Computed values

With HSE, we obtain for rhombohedral PbTaNbV₂O₁₁ (R3m) (+2% biaxial strain parallel to (0001), zero out-of-plane strain) a theoretical band gap of 3.84 eV.

With MACE-MPA-0 (machine-learned potential), we obtain for orthorhombic Cd₂MgSbBi (Cmc2₁) a shear modulus (Hill average) of 4.02 GPa, a Young's modulus (Hill average) of 11.60 GPa, a Poisson's ratio (Hill average) of 0.444, a longitudinal speed of sound in a polycrystal of 2.345 km/s, a transverse speed of sound in a polycrystal of 0.747 km/s and an elastic Debye temperature of 84.66 K.

Calculations on TiGe2 (I4/mmm) with r²SCAN yield an energy of formation of -0.21 eV per atom.

With GGA-PBEsol, we obtain for trigonal LiMnIrO₆ (P3̄1c) (remark: doubtful) a volume of 10.5 Å³ per atom.

With GGA-PBEsol, we obtain for O3-LiCrO₂ (+1.6% [0001] uniaxial strain, lateral dimensions fixed) (remark: not the ground state) a mean electron mass of 1.18 electron masses.

Calculations on tetragonal K₂TeBrCl₅ (I4mm) (+2.4% uniaxial strain parallel to [100]) with HSE yield a theoretical smallest direct gap of 3.404 eV, an energy relative to the unstrained cell of 0.682 meV/atom and a uniaxial stress, positive in tension of 0.281 GPa.

With r²SCAN, we obtain for hexagonal Na₂TaVS₄ (P6̄2m) (remark: doubtful: two programs disagree under PBEsol) a median energy of the optical transitions of 2.748 eV.

Calculations on orthorhombic Ti₃Pd₄Si₄ (Immm) with GGA-PBEsol yield a density of states within about 0.4 eV of the Fermi level of 0.590 states/eV per atom.

Calculations on hexagonal Ba₂NiCuAs₂ (P6̄m2) (using the Sr₂NiCuAs₂ cell parameters) with HSE yield a theoretical band gap of 0.00 eV.

With rVV10, we obtain for NbCo2 (P63/mmc) (+1.6% biaxial strain in the (0001) plane, other dimensions held) a net moment of 0.29 μB per atom.

Calculations on Nb4AgAlC2 (P-6m2) with r²SCAN yield an energy of formation of -0.46 eV per atom.

Calculations on orthorhombic SiTe (Cmc2₁) (relaxed from P21) with rev-vdW-DF2 yield a shear modulus (Hill average) of 18.77 GPa, a Young's modulus (Hill average) of 46.06 GPa, an energy relative to the Cmc21 structure of -0.120 meV/atom and a Poisson's ratio (Hill average) of 0.227.

With GFN1-xTB (tight binding), we obtain for trigonal WTi₂S₂Se₄ (P3m1) (under biaxial strain of -2% in the (0001) plane) (remark: doubtful: it relaxed to a cell whose proportions differ from the given one's by over 8%) an energy relative to the unstrained cell of 5.431 meV/atom and a mean in-plane stress, positive in tension of -2.544 GPa.

Calculations on orthorhombic YSc₃In₂N₆ (Amm2) (under biaxial strain of -3.6% in the (001) plane) with r²SCAN yield a volume of 12.0 Å³ per atom.

Calculations on rhombohedral VMn₂GaO₆ (R3) with OFR2 yield a density of states within about 0.2 eV of the Fermi level of 0.312 states/eV per atom, a spin polarisation near the Fermi level of 100 % and a largest spin moment on one atom of 4.049 μB.

Calculations on cubic TaRu₃ (Pm3̄m) with PET-OMat-S (machine-learned potential) yield an energy of formation of -0.18 eV per atom.

Calculations on rhombohedral VGaSe₂ (R3̄m) with PET-OMAD-S (machine-learned potential) (remark: without LO-TO splitting) yield a top optical phonon of 371 cm⁻¹.

With PET-OMat-S (machine-learned potential), we obtain for trigonal GaAl₂P₃ (P3m1) a bulk modulus of 80 GPa.

Calculations on rhombohedral LaScP₂ (R3̄m) with GGA-PBEsol yield a volume of 22.2 Å³ per atom.

Calculations on MgZrAu (P4/nmm) with HSE yield an energy of formation of -0.47 eV per atom.

Calculations on rhombohedral KRhS₂ (R3m) with r²SCAN+rVV10 yield a mean electron mass of 0.44 electron masses.

Calculations on trigonal Y₆O₆TeS₂ (P3̄1m) with HSE yield a theoretical smallest direct gap of 3.154 eV.

Calculations on triclinic C₁₂H₄F₄Br₂O₂ (P1̄) with HISS yield a theoretical band gap of 2.71 eV.

Calculations on triclinic Cu₄SiGeS₆ (P1) with MS2 yield a mean electron mass of 0.21 electron masses.

With HSE, we obtain for CsCl-type CoSi (Pm3̄m) (ferromagnetic (110) planes stacked antiferromagnetically) a theoretical band gap of 0.00 eV.

Calculations on cubic Cs₂RuI₆ (Fm3̄m) with MACE-MPA-0 (machine-learned potential) yield a shear modulus (Hill average) of 2.98 GPa, a Young's modulus (Hill average) of 7.92 GPa, an elastic constant C11 of 9.99 GPa, an elastic constant C12 of 6.66 GPa, an elastic constant C44 of 4.39 GPa and a Poisson's ratio (Hill average) of 0.330.

Calculations on cubic CuVO₃ (Im3̄) (under biaxial strain of -3% in the (001) plane) with r²SCAN yield a theoretical band gap of 0.00 eV.

Calculations on Cr5NiTe8 (P2/m) (-1.5% biaxial strain in the (001) plane, other dimensions held) with GGA-PBEsol yield a density of states within about 0.4 eV of the Fermi level of 0.525 states/eV per atom, a spin polarisation near the Fermi level of 31.75 %, a largest spin moment on one atom of 2.907 μB, an energy relative to the unstrained cell of 4.641 meV/atom and a mean in-plane stress, positive in tension of -2.209 GPa.

With HSE, we obtain for NaGaW2O8 (P-3m1) a theoretical band gap of 6.24 eV.

Experiment gives Ba2BiTaO6 (R-3) a band gap of 3.2 eV (film, 40 nm, optical absorption). With GW (G0W0@PBEsol), we obtain for Ba2BiTaO6 (R-3) a theoretical smallest direct gap of 3.591 eV and a median energy of the optical transitions of 7.925 eV.

Calculations on rhombohedral In₄AlAsSb₄ (R3m) with PET-OMAD-S (machine-learned potential) yield a shear modulus (Hill average) of 22.30 GPa, a Young's modulus (Hill average) of 57.53 GPa, an elastic constant C11 of 79.12 GPa, an elastic constant C12 of 29.21 GPa, an elastic constant C13 of 27.51 GPa and an elastic constant C33 of 84.36 GPa.

Calculations on orthorhombic SnVF₅ (Immm) (ferromagnetic) with LDA+U yield a net moment of 0.29 μB per atom.